Computed values

When LaIrC (P2$_{1}$3, no. 198) is calculated with PBE, the net magnetization is 0.00 μ_B/atom.
We ran r²SCAN on Sr2FeReO6 (I4/m) and found that its volume is 12.2 A^3/atom.
When Sr$_{2}$CdUO$_{6}$ (P2$_{1}$/c, no. 14) is calculated with HSE06, the theoretical minimum vertical gap between the valence and conduction bands is 3.79 eV.
We ran r²SCAN on EuMg$_{5}$Bi$_{2}$Sb$_{2}$ (P$\bar{3}$m1, no. 164) and found that its heat of formation is -0.62 eV atom⁻¹.
When NiU$_{3}$O$_{10}$ (P$\bar{1}$, no. 2) is calculated with r2SCAN+U, the volume is 14.4 A^3/atom.
We ran PBE on KLuSe$_{2}$ (R$\bar{3}$m, no. 166) and found that its ρ$_{calc}$ is 5.43 g/cc, its E$_{hull}$ (compound itself excluded from the hull) is -162 meV/atom and its atomization energy per atom is 4.28 eV atom⁻¹.
In the lab, MnAsO4 (P21/c) shows a volume of 11.89 Å³/atom (293 K, diffraction). When MnAsO$_{4}$ (C2/c, no. 15) is calculated with r2SCAN+U+rVV10, the volume is 11.6 A^3/atom.
When MnAs$_{2}$O$_{6}$ (P$\bar{3}$1m, no. 162) is calculated with r2SCAN+U+rVV10, the ρ$_{calc}$ is 5.35 g/cc and the E$_{hull}$ (compound itself excluded from the hull) is -78 meV/atom.
When Cs3Lu2Cl9 (R3m) is calculated with PBE, the heat of formation is -2.24 eV atom⁻¹.
When TlAu$_{3}$Se$_{2}$ (P$\bar{3}$m1, no. 164) is calculated with HSEsol, the theoretical band gap is 1.05 eV.
When Li2MgCoN2 (I-42d) is calculated with r²SCAN, the net magnetization is 0.00 μ_B/atom.
We ran r²SCAN on Sr$_{3}$Ir(CN)$_{3}$ (P6$_{3}$/m, no. 176) and found that its heat of formation is -0.77 eV atom⁻¹.